- NiTaO4 (I41md): HSE06 largest atomic moment 1.01 μB, magnetisation 0.18 T, lead of parallel spins over the best other order 13 meV per magnetic atom
- Y2ZnRuO6 (P21/c): HSE06 calculated band gap 2.02 eV
- CaLa2Fe3C6 (Amm2): r2SCAN largest atomic moment 2.04 μB, magnetisation 0.00 T, size of the spin polarisation at Fermi level 0.00 %, lead of parallel spins over the best other order -42 meV per magnetic atom
- Pd2Al3O7 (P3): r2SCAN magnetic moment 0.00 μB per atom
- Rb13Fe17O32 (R3): r2SCAN+U calculated band gap 0.00 eV
- MgTi3O4 (C2/m): r2SCAN+U volume 10.8 Å³ per atom
- MgTe (Pm-3n): r2SCAN+rVV10 volume 41.5 Å³ per atom; vs experiment: MgTe (P63mc): volume = 33.00 Å³/atom (diffraction)
- FeBe2 (Fd-3m), (311) facet: r2SCAN surface energy 2.88 J/m²